We ran r²SCAN on the molybdenum copper zinc nitride Mo6CuZn3N2 in No. 155 and found that its enthalpy of formation is -0.2 eV per atom. When K2C2O4 in No. 14 is calculated with r²SCAN+rVV10, the theoretical minimum direct band gap is 3.14 eV. When SrNbO3 in Cmcm is calculated with r²SCAN, the mean specific surface energy of the Wulff polyhedron is 1.10 J/m², the percentage of total facet area from the dominant form in the equilibrium morphology is 36 %, the flatness of the Wulff construction is 1.44, the elongation ratio of the Wulff shape is 1.04, the degree of sphericity of the equilibrium crystal habit is 0.87 and the ΔEf (5 nm particle) is -2.943 eV per atom. When the barium tin oxide Ba2SnO4 in No. 123 is calculated with r²SCAN, the bulk modulus B is 115 GPa. We ran r²SCAN on interstitial H in Co2IrPd7 in P4/mmm and found that its E_bind (single H interstitial) is 0.06 eV, its excess volume of the cell with one added H atom over the pristine cell is 3.7 Å3, its change in the cell's net magnetic moment due to a single hydrogen interstitial is -0.88 μ_B and its net magnetic moment reduction caused by one added H atom is 0.88 μ_B. We ran r²SCAN+rVV10 on RbAsS6 in No. 31 and found that its theoretical VBM–CBM gap is 2.1 eV. When the WN18 (11-21) surface in No. 147 is calculated with r²SCAN+rVV10 (remark: perhaps lowered by a distortion), the surface energy σ is 0.1 J/m². When the (010) surface of In8Ga3AlAs12 in P1 is calculated with r²SCAN, the surface energy σ is 0.6 J/m². When the cesium tungsten nitride CsW6N9 in No. 189 is calculated with r²SCAN, the enthalpy of formation is -0.4 eV per atom. When intermetallic MgPtCd in No. 216 is calculated with r²SCAN, the bulk modulus B is 86 GPa. We ran DD-r²SCANH with spin-orbit coupling on Ba2Ge3SiO10 in P21 and found that its DD-r²SCANH direct–fundamental gap difference Eg,dir − Eg is 0.00 eV. We ran r²SCAN+rVV10 on CdBiO2Cl in No. 107 and found that its mass density is 7.33 g/cc and its E_coh is 3.54 eV per atom. We ran r²SCAN on the titanium phosphide Ti2P3 in No. 194 and found that its V/N is 17 Å^3/atom. When the ordered CdSnSb0.5As1.5 (20-1) surface in No. 5 is calculated with r²SCAN+rVV10, the surface energy σ is 0.7 J/m². We ran r²SCAN+rVV10 on the (001) face of hafnium tantalum telluride HfTaTe in No. 129 and found that its surface energy σ is 0.2 J/m². We ran HSE06+D3 on intermetallic RhPd4HgCd4 in No. 160 and found that its mass density is 12.16 g/cc and its energy relative to the most stable decomposition products is 16 meV/atom. When the iridium nitride IrN2 in No. 14 is calculated with r²SCAN+rVV10, the mass density is 13.39 g/cc, the energy relative to the most stable decomposition products is 256 meV/atom and the E_coh is 5.47 eV per atom. We ran a Pourbaix diagram (r²SCAN+rVV10, with tabulated energies of ions and oxides) on VKTeO5 in No. 14 (pH: 7) and found that its aqueous decomposition free energy ΔG_pbx at 1.23 V and pH 7 is 0.13 eV per atom, its mole fraction of constituent elements other than O and H leached or evolved as gas at 1.23 V, pH 7 is 100 % and its volume of O-bearing solid corrosion products normalized to the volume of material consumed (pH 7, 1.23 V) is 0.0. When ErGaS3 in Ama2 is calculated with the study of doping limits (r²SCAN+rVV10, against HSE06's band edges), the E_CBM − E_pin for n-type doping is 0.15 eV and the p-type Fermi-level pinning energy above the valence-band maximum is 0.53 eV. Measurements on SiP2O7 (AIII, monoclinic, P21/c) find a density of 3.046 g/cm³ (single crystal, X-ray density, X-ray diffraction). We ran r²SCAN on SiP2O7 in No. 176 and found that its mass density is 2.90 g/cc, its energy relative to the most stable decomposition products is 6 meV/atom and its E_coh is 5.61 eV per atom. When the strontium calcium arsenide Sr2CaAs4 in No. 43 is calculated with r²SCAN+rVV10, the enthalpy of formation is -1.1 eV per atom. When Sn4In7Zn4MoSb15I in No. 1 is calculated with r²SCAN+rVV10, the bulk modulus B is 45 GPa. We ran r²SCAN on intermetallic Ru13Ir14 in No. 225 and found that its enthalpy of formation is 0.0 eV per atom. When the magnesium tin oxide Mg2SnO4 in No. 91 is calculated with a hybrid's calculation of manganese's light (HSE06 ΔSCF on r²SCAN+U's structure, scaled to measurement), the emission energy Eem of Mn²⁺ is 2.42 eV. When TlTi16Hf8C16S12 in No. 187 is calculated with r²SCAN, the V/N is 15 Å^3/atom. When intermetallic CsLi3Ba3Pt3 in No. 129 is calculated with r²SCAN+rVV10, the net magnetization is 0.0 Bohr magnetons per atom. When the vanadium tungsten oxide V2WO8 in No. 63 is calculated with r²SCAN+rVV10, the net magnetization is 0.0 Bohr magnetons per atom. Measurements on GaF3 (rhombohedral, R-3c) find a band gap of 9.6 eV. When the gallium fluoride GaF3 in No. 221 is calculated with r²SCAN, the theoretical minimum direct band gap is 6.34 eV. We ran HSE06 on Cs2GeTeSe2 in C2/m and found that its theoretical minimum direct band gap is 1.69 eV and its theoretical Eg^SOC is 1.56 eV. When Tl6Ti2O7 in R-3 is calculated with DD-r²SCANH with spin-orbit coupling, the theoretical VBM–CBM gap is 3.1 eV. When Be4HgPo3Te2 in P1 is calculated with r²SCAN, the net magnetization is 0.0 Bohr magnetons per atom. When Ti9O4N7 in P-3m1 is calculated with r²SCAN, the theoretical VBM–CBM gap is 0.0 eV.